RbLi₂InCl₆ (R3̄, no. 148) by r2SCAN => total (electronic + ionic) dielectric constant 6.5
CsYIn₂I₄Br₂ (P1, no. 1) by r2SCAN (remark: doubtful: this method may have relaxed the cell to another structure than the given one) => total (electronic + ionic) dielectric constant 11.6
β-lutetium disilicate, +3% biaxial strain in (100), no Poisson relaxation by r2SCAN => total (electronic + ionic) dielectric constant 9.2
AgInI₄ (I4̄, no. 82), under 3 GPa by r2SCAN => total (electronic + ionic) dielectric constant 6.7
ordered LiCl₀.₅Br₀.₅ (P4̄m2, no. 115), under 1 GPa by r2SCAN => total (electronic + ionic) dielectric constant 4.4
tantalum dioxide fluoride (TaO₂F) (Imma, no. 74) by PBEsol => total (electronic + ionic) dielectric constant 54.3; vs experimental value: TaO2F (alloy, Pm-3m): static permittivity = 60 (film, impedance analyser)
Na2SrPbI6 (R3) by PBEsol => total (electronic + ionic) dielectric constant 9.2
K2Li2MgZnTe4 (Cm) by r2SCAN => total (electronic + ionic) dielectric constant 8.6
YGaCO (P6₃mc, no. 186) by PBEsol => total (electronic + ionic) dielectric constant 19.7
zinc metagermanate (ZnGeO₃) (Amm2, no. 38), +0.8% [010] uniaxial strain by r2SCAN+D3(BJ)-ATM => total (electronic + ionic) dielectric constant 6.5
cesium hexafluorostannate(IV) (Cs₂SnF₆) (P3̄m1, no. 164) by PBEsol => total (electronic + ionic) dielectric constant 7.7
Mg2SeTe (I-42d) by PBEsol => total (electronic + ionic) dielectric constant 7.8
SrAg₆F₈ (R3̄, no. 148) by PBEsol (remark: doubtful) => total (electronic + ionic) dielectric constant 11.9
InAlGa₂P₄ (Pmm2, no. 25) by PBEsol => total (electronic + ionic) dielectric constant 12.6
PbBiO₂F (P2₁/m, no. 11), -1.5% [001] uniaxial strain by PBEsol => total (electronic + ionic) dielectric constant 24.6
Li₅PS (P4/mmm, no. 123), +1.6% [001] uniaxial strain, lateral dimensions fixed by PBEsol => total (electronic + ionic) dielectric constant 15.1
MgZn3S3Te (Amm2) by r2SCAN => total (electronic + ionic) dielectric constant 8.7
MgY₂SiO₆ (I4/m, no. 87), in the MgLa₂SiO₆ lattice by PBEsol => total (electronic + ionic) dielectric constant 62.6
MgCd3Ge2O8 (R-3m) by PBEsol (remark: doubtful) => total (electronic + ionic) dielectric constant 11.5
chalcopyrite silver aluminum ditelluride, +1.6% [110] uniaxial strain, lateral dimensions fixed by r2SCAN => total (electronic + ionic) dielectric constant 9.6
MgBe₂ZnSe₄ (P4̄2m, no. 111) by r2SCAN+D3(BJ)-ATM => total (electronic + ionic) dielectric constant 8.1
antiperovskite Mg₃NBi by PBEsol (remark: doubtful) => total (electronic + ionic) dielectric constant 36.3
Zn₄S₂SeTe (Pm, no. 6), +1.6% [100] uniaxial strain by r2SCAN => total (electronic + ionic) dielectric constant 9.5
Na₂LaBiS₄ (P2/m, no. 10), +1.5% [100] uniaxial strain, lateral dimensions fixed by PBEsol => total (electronic + ionic) dielectric constant 29.0
Ag2PbO2 (C2/c) by r2SCAN => total (electronic + ionic) dielectric constant 12.0
Sr2ThAg2S5 (C2/m) by PBEsol => total (electronic + ionic) dielectric constant 14.4
Cs₂SiClBr₅ (I4mm, no. 107) by PBEsol => total (electronic + ionic) dielectric constant 6.2
Al₂TeSe₄ (I4/m, no. 87) by PBEsol+D3(BJ) => total (electronic + ionic) dielectric constant 17.7
ordered GaP₀.₄As₀.₆ (Imm2, no. 44) by PBEsol (remark: doubtful) => total (electronic + ionic) dielectric constant 14.4
Rb₃CdH₅ (I4/mcm, no. 140) by PBEsol => total (electronic + ionic) dielectric constant 8.8
Rb₃YI₆ (R3̄, no. 148) by r2SCAN => total (electronic + ionic) dielectric constant 5.8
Al₄PAs₂Sb (Pmm2, no. 25) by PBEsol (remark: doubtful) => total (electronic + ionic) dielectric constant 12.0